formula	symmetry	system	theory	computed band gap [eV]	measured
BaSnZr<sub>2</sub>O<sub>6</sub>	Pmm2	-3.6% (010) biaxial strain, out-of-plane dimension fixed	GGA-PBE	2.85	-
MnTe (manganese(II) telluride)	P6<sub>3</sub>/mmc	[0001]–[1-100] shear strain: +0.75%	GGA-PBEsol	0.00	unstrained MnTe (NiAs type, P63/mmc): band gap = 1.3 eV
InGa<sub>5</sub>P<sub>3</sub>As<sub>3</sub>	P3m1	under an applied pressure of 1.5 GPa	HSE06@PBE	1.36	-
hcp niobium metal	P6<sub>3</sub>/mmc	-	LDA+SOC	0.00	Nb (phase not stated): band gap = 0 eV (a metal, no gap)
Cu<sub>2</sub>GaAlO<sub>4</sub>	P2/m	-	mBJ	1.77	CuAl0.5Ga0.5O2 (alloy, R-3m): band gap = 2.84 eV (optical absorption)
CuPt-ordered Ga<sub>0.5</sub>Al<sub>0.5</sub>As	-	uniaxial [0001] strain of +1.5%	r²SCAN	1.28	-
Pb<sub>2</sub>AsTaO<sub>6</sub>	Amm2	-	HSE06@PBE	1.49	-
Y<sub>2</sub>Re<sub>4</sub>SiGeC<sub>2</sub>	Amm2	under an applied pressure of 12 GPa	optB88-vdW	0.00	-